{"compound": "Ge1 N4 Si2", "space_group": "Pm", "system": "substitutional antimony impurity at the silicon site (site 3 of 4), 8.33% Sb doping", "method": "DFT-PBE", "a-axis length [angstrom]": 7.855, "b [angstrom]": 3.038, "c-axis length [angstrom]": 7.902, "average of the 4 shortest interatomic distances from the doping site [angstrom]": 2.075, "change in average atomic volume [%]": 3.107}
{"compound": "TiSnS3Se", "space_group": "P3m1", "system": "Nb substituting for Sn, 1 in 4", "method": "PBE+D3(BJ)", "a-axis length [angstrom]": 3.548, "c-axis length [angstrom]": 11.58, "average of the 6 shortest interatomic distances from the doping site [angstrom]": 2.475, "change in average atomic volume [%]": -1.064}
{"compound": "Co9 Pd5", "space_group": "P3m1", "system": "substitutional iron impurity at the cobalt site (site 4 of 9), 3.7% Fe doping", "method": "DFT-PBEsol", "a-axis length [angstrom]": 2.604, "c-axis length [angstrom]": 28.93, "average of the 12 shortest interatomic distances from the doping site [angstrom]": 2.561, "change in average atomic volume [%]": 0.064}
{"compound": "O4 Ti1 W1", "space_group": "Cm", "method": "DFT-r2SCAN", "a-axis length [angstrom]": 12.73, "b [angstrom]": 3.814, "c-axis length [angstrom]": 6.564, "crystallographic density Dx [g/cm3]": 6.591, "mean nearest-neighbour (NN) spacing [angstrom]": 1.887, "conventional-cell β [deg]": 110.8}
{"compound": "Ge1 Mg2 O6 Ti1", "space_group": "R3", "system": "substitutional gallium impurity at the germanium site, site fraction 1/4", "method": "DFT-PBE", "a-axis length [angstrom]": 5.070, "c-axis length [angstrom]": 13.98, "average of the 6 shortest interatomic distances from the doping site [angstrom]": 2.030, "change in average atomic volume [%]": 0.712}
{"compound": "Te1 Zn1", "space_group": "P6₄22", "system": "substitutional arsenic impurity at the tellurium site, 8.33% As doping", "method": "DFT-r2SCAN", "a-axis length [angstrom]": 4.280, "c-axis length [angstrom]": 9.556, "average of the 4 shortest interatomic distances from the doping site [angstrom]": 2.446, "change in average atomic volume [%]": -2.125}
{"compound": "Mo3 Ta2 W2", "space_group": "C2/m", "method": "DFT-r2SCAN", "a-axis length [angstrom]": 18.32, "b [angstrom]": 4.517, "c-axis length [angstrom]": 2.781, "crystallographic density Dx [g/cm3]": 14.77, "mean nearest-neighbour (NN) spacing [angstrom]": 2.747, "conventional-cell β [deg]": 95.99}
{"compound": "ordered Sn₀.₀₆₂₅Ge₀.₈₁₂₅Si₀.₁₂₅", "space_group": "P3m1", "method": "DFT-PBE", "a-axis length [angstrom]": 4.076, "c-axis length [angstrom]": 26.79}
{"compound": "MnP-type WP", "space_group": "Pnma", "method": "DFT-PBEsol", "a-axis length [angstrom]": 5.691, "b [angstrom]": 3.229, "c-axis length [angstrom]": 6.225, "crystallographic density Dx [g/cm3]": 12.47, "mean nearest-neighbour (NN) spacing [angstrom]": 2.458, "shortest interatomic distance [angstrom]": 2.458, "observed": "a = 5.717, b = 3.238, c = 6.219 Å (diffraction, on the paper's own axes), density = 12.3 g/cm³ (MnP-type)"}
{"compound": "C2 Cr1 Sc1", "space_group": "P6₃/mmc", "method": "DFT-PBE", "a-axis length [angstrom]": 3.249, "c-axis length [angstrom]": 9.027, "crystallographic density Dx [g/cm3]": 4.869, "mean nearest-neighbour (NN) spacing [angstrom]": 1.870, "shortest interatomic distance [angstrom]": 1.530}
{"compound": "wurtzite GaN", "system": "substitutional phosphorus impurity at the nitrogen site, site fraction 1/18", "method": "DFT-PBE", "a-axis length [angstrom]": 3.255, "c-axis length [angstrom]": 5.312, "average of the 4 shortest interatomic distances from the doping site [angstrom]": 2.228, "change in average atomic volume [%]": 3.827}
{"compound": "C4 Ge1 Si3 Sn2", "space_group": "P3m1", "system": "substitutional nitrogen impurity at the carbon site (next to 3 Si and 1 Sn), site fraction 1/16", "method": "DFT-PBE", "a-axis length [angstrom]": 3.447, "c-axis length [angstrom]": 14.41, "average of the 4 shortest interatomic distances from the doping site [angstrom]": 2.140, "change in average atomic volume [%]": 0.273}
{"compound": "olivine-type Mn₂SiS₄", "system": "substitutional aluminum impurity at the manganese site (site 2 of 2), site fraction 1/8", "method": "DFT-PBEsol", "a-axis length [angstrom]": 12.41, "b [angstrom]": 7.268, "c-axis length [angstrom]": 5.824, "average of the 6 shortest interatomic distances from the doping site [angstrom]": 2.440, "change in average atomic volume [%]": -1.966}
{"compound": "CaV2O6", "space_group": "C2/m", "method": "DFT-PBE", "a-axis length [angstrom]": 10.80, "b [angstrom]": 3.656, "c-axis length [angstrom]": 7.246, "observed": "a = 10.063, b = 3.674, c = 7.04 Å (powder, synchrotron X-ray diffraction, on the paper's own axes)"}
{"compound": "Ir7 Sc4 Si6", "space_group": "Im3̄m", "system": "substitutional titanium impurity at the scandium site, site fraction 1/8", "method": "DFT-r2SCAN", "a-axis length [angstrom]": 8.005, "average of the 12 shortest interatomic distances from the doping site [angstrom]": 2.829, "change in average atomic volume [%]": -0.698}
{"compound": "Al1 Co1", "space_group": "P6̄m2", "system": "substitutional ruthenium impurity at the cobalt site, site fraction 1/18", "method": "DFT-PBEsol", "a-axis length [angstrom]": 2.715, "c-axis length [angstrom]": 3.757, "average of the 12 shortest interatomic distances from the doping site [angstrom]": 2.607, "change in average atomic volume [%]": 0.895}
{"compound": "Mo1 S2 Se2 W1", "space_group": "P3m1", "system": "substitutional iodine impurity at the selenium site (next to 3 Mo), site fraction 1/8", "method": "PBE+D3(BJ)", "a-axis length [angstrom]": 3.222, "c-axis length [angstrom]": 12.55, "average of the 3 shortest interatomic distances from the doping site [angstrom]": 2.778, "change in average atomic volume [%]": 1.719}
{"compound": "AgTe2Se", "space_group": "I4/mmm", "method": "DFT-PBE", "a-axis length [angstrom]": 5.823, "c-axis length [angstrom]": 6.186, "crystallographic density Dx [g/cm3]": 7.000, "mean nearest-neighbour (NN) spacing [angstrom]": 2.911, "shortest interatomic distance [angstrom]": 2.911}
{"compound": "Cs2HF", "space_group": "R-3m", "method": "DFT-PBEsol", "a-axis length [angstrom]": 4.301, "c-axis length [angstrom]": 21.22}
{"compound": "ordered Ge₀.₂₅Si₀.₇₅O₂", "space_group": "C2/m", "method": "DFT-PBE", "a-axis length [angstrom]": 8.580, "b [angstrom]": 5.494, "c-axis length [angstrom]": 4.302, "conventional-cell β [deg]": 90.49}
{"compound": "Pb1 S1", "system": "2D sheet", "method": "DFT (LDA)", "a-axis length [angstrom]": 4.122, "thickness d from the bottommost to the topmost atom [angstrom]": 2.812}
{"compound": "ordered Mg₀.₅Zn₀.₅O", "space_group": "P6̄m2", "system": "substitutional nitrogen impurity at the oxygen site (next to 3 Mg and 2 Zn), 6.25% N doping", "method": "DFT-r2SCAN", "a-axis length [angstrom]": 3.485, "c-axis length [angstrom]": 4.254, "average of the 5 shortest interatomic distances from the doping site [angstrom]": 2.058, "change in average atomic volume [%]": 0.248}
{"compound": "beta-Ge3N4", "space_group": "P63/m", "system": "Ce substituting for Ge, 1 in 12", "method": "DFT-PBEsol", "a-axis length [angstrom]": 8.199, "c-axis length [angstrom]": 3.139, "average of the 4 shortest interatomic distances from the doping site [angstrom]": 2.140, "change in average atomic volume [%]": 4.830}
{"compound": "IrGa3", "space_group": "P42/mnm", "system": "Mn substituting for Ir, 12.5% Mn", "method": "DFT-PBEsol", "a-axis length [angstrom]": 6.468, "c-axis length [angstrom]": 6.640, "average of the 8 shortest interatomic distances from the doping site [angstrom]": 2.418, "change in average atomic volume [%]": -0.755}
{"compound": "Bi1 O2 Sc1 Te1", "space_group": "I4mm", "system": "substitutional germanium impurity at the bismuth site, site fraction 1/5", "method": "DFT-PBE", "a-axis length [angstrom]": 3.823, "c-axis length [angstrom]": 12.74, "average of the 4 shortest interatomic distances from the doping site [angstrom]": 2.125, "change in average atomic volume [%]": -0.272}
{"compound": "A15 Cr₃Si", "system": "substitutional gallium impurity at the silicon site, site fraction 1/8", "method": "DFT-PBEsol", "a-axis length [angstrom]": 4.474, "average of the 12 shortest interatomic distances from the doping site [angstrom]": 2.525, "change in average atomic volume [%]": 0.560}
{"compound": "bcc Fe", "space_group": "Im3̄m", "system": "substitutional manganese, site fraction 1/32", "method": "DFT-PBE", "a-axis length [angstrom]": 2.830, "average of the 8 shortest interatomic distances from the doping site [angstrom]": 2.437, "change in average atomic volume [%]": -0.059}
{"compound": "C1 Ge4 Si3 Sn2", "space_group": "Imm2", "system": "substitutional indium impurity at the silicon site (site 3 of 3), site fraction 1/9", "method": "DFT-PBE", "a-axis length [angstrom]": 3.878, "b [angstrom]": 4.018, "c-axis length [angstrom]": 28.78, "average of the 4 shortest interatomic distances from the doping site [angstrom]": 2.585, "change in average atomic volume [%]": 1.918}
{"compound": "O4 Ru1 W1", "space_group": "Cmmm", "method": "DFT-PBEsol", "a-axis length [angstrom]": 6.763, "b [angstrom]": 6.843, "c-axis length [angstrom]": 2.786, "crystallographic density Dx [g/cm3]": 8.988, "mean nearest-neighbour (NN) spacing [angstrom]": 1.959, "shortest interatomic distance [angstrom]": 1.927}
{"compound": "Co3O4", "space_group": "Fd-3m", "system": "Al substituting for Co (4-fold site), 1 in 12", "method": "DFT-PBE", "a-axis length [angstrom]": 8.101, "average of the 4 shortest interatomic distances from the doping site [angstrom]": 1.826, "change in average atomic volume [%]": -0.495}
{"compound": "Mo4 S3 Se2 Te3", "space_group": "Cm", "method": "PBE+D3(BJ)", "a-axis length [angstrom]": 26.51, "b [angstrom]": 3.308, "c-axis length [angstrom]": 5.679}
{"compound": "Mo1 Se8 Ta1 W2", "space_group": "Pmm2", "method": "PBE+D3(BJ)", "a-axis length [angstrom]": 3.318, "b [angstrom]": 12.65, "c-axis length [angstrom]": 5.752}